Simulation summary

Q: What does r2SCAN give for Bi(Se) (next to 1 Cd and 3 Hg) in ordered Cd0.5Hg0.5Se in No. 31 (Bi doping level: 25%)?
A: The a-axis length is 4.162 Å, the b is 9.050 Å, the c is 6.471 Å, the average distance from the dopant site to its 4 nearest neighbors is 2.922 Å and the lattice volume change on a per-atom basis is 4.021 %.

Q: What does PBEsol give for Na2MgCl4 (sodium magnesium chloride) in No. 55?
A: The a-axis length is 6.871 Å, the b is 11.78 Å, the c is 3.787 Å, the ρ is 2.297 g/cm^3, the nearest-neighbor distance averaged over all atoms is 2.572 Å and the minimum interatomic distance is 2.456 Å.

Task: estimate the r2SCAN result for Si(Co) in thiospinel CuCo2S4 (Si doping level: 12.5%).
Answer: a-axis length 9.456 Å, average distance from the dopant site to its 6 nearest neighbors 2.287 Å and lattice volume change on a per-atom basis 1.012 %

Task: estimate the PBEsol result for Nb(Zr) (next to 3 C and 3 N) in C1 N2 Sc1 Zr2 in No. 156 (Nb doping level: 12.5%).
Answer: a-axis length 3.224 Å, c 7.880 Å, average distance from the dopant site to its 6 nearest neighbors 2.254 Å and lattice volume change on a per-atom basis -1.274 %

Task: estimate the PBE result for GaAl2H9 (gallium aluminum hydride) in No. 164.
Answer: a-axis length 4.899 Å, c 6.001 Å, ρ 1.767 g/cm^3, nearest-neighbor distance averaged over all atoms 1.725 Å and average bond length from Al to its 6 closest atoms 1.723 Å

Task: estimate the r2SCAN result for FeTaO4 in P21/c (remark: not the ground state).
Answer: a-axis length 5.585 Å, b 4.702 Å, c 5.607 Å, ρ 7.429 g/cm^3, nearest-neighbor distance averaged over all atoms 1.980 Å and cell angle beta (conventional cell) 114.0 °

Q: What does PBE+D3(BJ) give for Ta substituting for Nb in NbMoS4 in P-6m2 (under +3% of biaxial strain in the (0001) plane, 1 in 4)?
A: The a-axis length is 3.323 Å, the c is 11.91 Å, the average distance from the dopant site to its 6 nearest neighbors is 2.467 Å and the lattice volume change on a per-atom basis is 0.170 %.

Q: What does PBEsol give for NaFeO2 in C2/m?
A: The a-axis length is 5.357 Å, the b is 2.930 Å and the c is 5.590 Å.

Q: What does PBEsol give for ordered Cd0.25Zn0.75S in No. 38?
A: The a-axis length is 3.874 Å, the b is 9.287 Å, the c is 9.591 Å, the ρ is 4.204 g/cm^3, the nearest-neighbor distance averaged over all atoms is 2.333 Å and the minimum interatomic distance is 2.310 Å.

Task: estimate the PBE result for ZrTiSi2 in Pmn21.
Answer: a-axis length 3.728 Å, b 6.771 Å and c 5.183 Å

Q: What does r2SCAN give for Ta(Ti) in rock salt TiC in No. 225 (1 out of 16)?
A: The a-axis length is 4.343 Å, the average distance from the dopant site to its 6 nearest neighbors is 2.183 Å and the lattice volume change on a per-atom basis is 0.684 %.

Task: estimate the PBEsol result for rock salt CdS in No. 225.
Answer: a-axis length 5.397 Å, ρ 6.104 g/cm^3, nearest-neighbor distance averaged over all atoms 2.699 Å and average bond length from S to its 6 closest atoms 2.699 Å
When it is measured, a = 5.464 Å (powder). When CdS (wurtzite, zincblende) is measured, the density is 4.82 g/cm³ (300 K).

Q: What does PBEsol give for LiRuIn2 in Fm-3m?
A: The a-axis length is 6.426 Å, the ρ is 8.450 g/cm^3, the nearest-neighbor distance averaged over all atoms is 2.783 Å and the minimum interatomic distance is 2.783 Å.
Measurements on LiRuIn2 (Fm-3m) find a = 6.439 Å (diffraction).

Q: What does PBEsol give for Cr(Mn) in intermetallic Mg3MnNi2 in No. 227 (1 out of 4)?
A: The a-axis length is 11.33 Å, the average distance from the dopant site to its 6 nearest neighbors is 2.411 Å and the lattice volume change on a per-atom basis is 0.057 %.

Q: What does r2SCAN give for HfSiC2 in P3m1?
A: The a-axis length is 3.364 Å and the c is 5.352 Å.

Q: What does PBE give for Sn(Al) (site 1 of 4) in intermetallic Ta3Al5 in No. 47 (Sn doping level: 20%)?
A: The a-axis length is 3.880 Å, the b is 4.203 Å, the c is 8.441 Å, the average distance from the dopant site to its 12 nearest neighbors is 2.961 Å and the lattice volume change on a per-atom basis is 4.979 %.